Simulation summary

[GGA-PBEsol] KAgBr2 [P-3m1], (10-10) surface, 3.7 Å film: E_surf = 0.15 J/m2
[GGA-PBEsol] ScInO3 [R-3]: formation energy from the elements = -2.60 eV atom⁻¹
[HSE06@PBE] β-InSe [P63/mmc], sheet, 1 layer: E_vac − E_VBM = 6.45 eV
[optB88-vdW] InAlO3 [R3c], (11-20) surface, 5.2 Å film: E_vac − E_VBM = 6.68 eV
[PBE+U] ZrTiO4 [P21212]: calculated energy band gap = 2.98 eV; vs experiment: ZrTiO4 (alloy, Pbcn): band gap 3.65 eV (diffuse reflectance at room temperature)
[GGA-PBEsol] Ba3CdGe4Si [Cm]: calculated energy band gap = 0.00 eV
[GGA-PBE] PtNiGe2 [P21/c], (010) surface, 5.9 Å film: DOS within ~0.2 eV of E_F = 0.387 states/eV per atom
[PBE0@PBE] Mg3P2 [P-3m1], (11-20) surface plane, 6.2 Å thick film: calculated energy band gap = 1.99 eV; vs experiment: bulk Mg3P2 (Ia-3): band gap 1.6 eV (approximate value)
[GGA-PBE] TiSiO4 [Cmmm], Ti_{Si}^0 center, biaxially strained by -2% in the (001) plane (ordered-cell indices), supercell of 24 atoms, chemical potentials of the pure elements: formation energy = -0.98 eV
[GGA-PBEsol] Li2BiAsO6 [R3]: calculated largest gap near E_F = 1.980 eV, calculated energy gap between occupied and unoccupied states = 1.689 eV
[GGA-PBE] Na2SeO [P4/mmm], Va_{Se}^0 center, 32-atom supercell: average outward relaxation of the first-neighbor shell around the defect = 0.135 angstrom, displacement d_max of the most displaced host atom = 0.176 angstrom
[GGA-PBEsol] LaBiFe2O6 [R3], Ti substituting for Fe (site 2 of 2), 12.5% Ti: DOS within ~0.4 eV of E_F = 0.382 states/eV per atom, spin polarization around the Fermi energy = -90.37 %, total spin moment m_s of the cell = 22 μ_B, largest atomic spin magnetic moment = 3.554 μ_B
[BLYP] GeSi2N4 [Pm], C_{N} center (site 2 of 8), dopant: C, 12.5%: calculated largest gap near E_F = 1.974 eV, calculated energy gap between occupied and unoccupied states = 0.000 eV
[MACE-MPA-0 (machine-learned potential)] Cs2SiP2 [Ibam]: formation energy from the elements = -0.50 eV atom⁻¹
[r²SCAN] 3R-CuAlO2, Ge_{Al} center, 1-in-7 replacement: calculated largest gap near E_F = 1.619 eV, calculated energy gap between occupied and unoccupied states = 0.000 eV
[WC] willemite-II Si3N4, Va_{N}^0 center, in the nitrogen-rich limit, using a cell of 28 atoms (remark: doubtful: it includes the strain energy of another functional's geometry): formation energy = 5.26 eV
[GGA-PBEsol] InGa7Se8, sheet: formation energy from the elements = -0.54 eV atom⁻¹
[GGA-PBEsol] BaNi2AsP [I4mm], (100) surface plane, 7.9 Å thick film: E_surf = 0.86 J/m2
[LDA] HfS2, 2D form: E_vac − E_CBM = 5.41 eV
[GGA-PBEsol] RbFe2As2 [I4/mmm], (101) surface plane, 7.2 Å thick film (remark: doubtful): net magnetization = 0.62 μB/atom
[LDA] Al2Cu [Immm], (110) surface plane, 4.5 Å thick film (remark: doubtful: it includes the strain energy of another functional's geometry): E_surf = 1.04 J/m2
[r²SCAN] Ba2ZrTiO6 [Pmm2], titanium-site vanadium, 1-in-4 replacement: calculated largest gap near E_F = 1.342 eV, calculated energy gap between occupied and unoccupied states = 0.915 eV; vs experiment: undoped Ba2ZrTiO6 (alloy, Pm-3m): band gap 3.3 eV (diffuse reflectance)
[GGA-PBEsol] Hf2ZrNb2S10, Sb_{S} center (site 6 of 10) in a sheet, dopant: Sb, 5% (remark: doubtful): electron work function = 5.47 eV
[r²SCAN] Ti2TaPd3SiGe2 [Pm]: volume = 15.4 Å³ per atom
[LDA] Li2TaNbS6 [Pmc21], W_{Ta} center, 1-in-4 replacement (remark: doubtful): total spin moment m_s of the cell = 0.111 μ_B, largest atomic spin magnetic moment = 0.027 μ_B
[r²SCAN] ZrN, thin film exposing the (10-10) face, roughly 8 Å in thickness, outermost Zr sites occupied by Hf: electron work function = 3.87 eV
[GGA-PBEsol] AgCoAl [I4mm], (110) surface plane, 8.2 Å thick film: mean distance to the closest neighbouring atom = 2.442 angstrom, distance between the top and bottom atomic planes of the slab = 6.305 angstrom, shortest interatomic contact = 2.282 angstrom
[optB88-vdW] Ga2SeS [P-6m2], Cd_{Ga} center (next to 1 Ga and 3 S), 1-in-16 replacement (remark: doubtful: it includes the strain energy of another functional's geometry): substitution energy = 1.03 eV
[r2SCAN+D3(BJ)] PbHgTe2 [R3m], 2D form, 2L: energy of cleavage = 0.28 J/m2
[GGA-PBE] CsCl-type CoSi, (110) surface plane, 11.8 Å thick film: DOS within ~0.2 eV of E_F = 0.558 states/eV per atom, spin polarization around the Fermi energy = -17.63 %, largest atomic spin magnetic moment = 0.666 μ_B
[rev-vdW-DF2] hexagonal HfB2: DOS within ~0.4 eV of E_F = 0.090 states/eV per atom
[SevenNet-l3i5 (machine-learned potential)] TiAl2 [I41/amd], (001) surface, 12.1 Å film: E_surf = 1.46 J/m2